- bcc Mo, +1.6% biaxial strain in (110), no Poisson relaxation: DFT-HSE06 computed band gap Eg 0.00 eV; vs lab value: unstrained Mo (Im-3m): band gap 0 eV (a metal, no gap)
- rhombohedral V₂O₃, (101̄0) in-plane biaxial strain of -1%: PBEsol+DMFT computed band gap Eg 0.00 eV; vs lab value: unstrained V2O3 (monoclinic, C2/c): optical gap 0.66 eV (low-temperature insulating phase)
- chalcopyrite AgGaSe₂: r2SCAN+D3(BJ) computed band gap Eg 0.89 eV; vs lab value: band gap 1.8 eV (chalcopyrite, 298 K, direct)
- Ca2Co4B4ON (space group Cmmm), +2.4% uniaxial strain along [100], other dimensions held: PBEsol+DMFT computed band gap Eg 0.00 eV
- RuCo₂NiSi₈ (space group #123), (001) in-plane biaxial strain of +3%: mBEEF computed band gap Eg 0.00 eV
- Ni₂Ge (space group #194), (112̄0) in-plane biaxial strain of +0.5%: DFT-PBEsol computed band gap Eg 0.00 eV
- AcHgO₆I (space group #149), (0001) in-plane biaxial strain of +3%: SCAN+rVV10 computed band gap Eg 1.60 eV
- TiAlC₂ (space group #123), using the HfAlC₂ cell parameters: DFT-HSE06 computed band gap Eg 0.00 eV
- CoSF (space group #156), using the IrSF cell parameters: DFT (LDA) computed band gap Eg 0.31 eV
- Ba₂YAu₅S₆ (space group #12), using the Ba₂YAg₅S₆ cell parameters: WC computed band gap Eg 0.58 eV
- BeHg₂ZnTe₄ (space group #160): mTASK computed band gap Eg 0.77 eV
- Li7O2Cl3 (space group I4/mmm), at 1.5 GPa: DD-RSH-CAM computed band gap Eg 8.81 eV
- Hf4AlSiC2 (space group P-6m2), on the lattice of Ti4AlSiC2: rSCAN computed band gap Eg 0.00 eV
- LiAgPb2I6 (space group R3): DFT-HSE06 computed band gap Eg 3.13 eV
- Ca4N2HI (space group R-3m): DFT-HSE06 computed band gap Eg 3.03 eV
- Sr₆SiGeO₂ (space group #44), under an applied pressure of 1.5 GPa: DFT-HSE06 computed band gap Eg 0.56 eV
- K₂H₆PbO₆ (space group #148): mBJ computed band gap Eg 3.63 eV
- Mg₃CdS₄ (space group #215), [001] axis strained by -2.25%, remaining dimensions unchanged: HSEsol computed band gap Eg 3.78 eV
- chalcopyrite CuBSe₂ (space group #122): RS-DDH computed band gap Eg 2.28 eV
- NaBrF₂ (space group #194), under an applied pressure of 16 GPa: HLE16 computed band gap Eg 1.64 eV
- NbCu2 (space group Immm), on the lattice of NbNi2: DFT-r2SCAN computed band gap Eg 0.00 eV
- In₄AlP₅ (space group #44): DFT-HSE06 computed band gap Eg 1.80 eV; vs lab value: Al0.2In0.8P (P63mc): band gap 1.8 eV (nanostructure, 300 K, broad cathodoluminescence peak assigned to the shell)
- Y₂RuFeZn (space group #44): PBEsol+DMFT computed band gap Eg 0.00 eV
- PtInSi (space group #216): DFT (LDA) computed band gap Eg 0.00 eV